DyFe4Si2 (P42/mnm): theory against experiment

### Lattice constant c
| source | value | notes |
|---|---|---|
| PBEsol | 3.706 Å | calculated |
| lab | 3.78 Å | single crystal, single-crystal X-ray diffraction |

### Lattice constant a
| source | value | notes |
|---|---|---|
| PBEsol | 6.953 Å | calculated |
| lab | 7.169 Å | single crystal, single-crystal X-ray diffraction |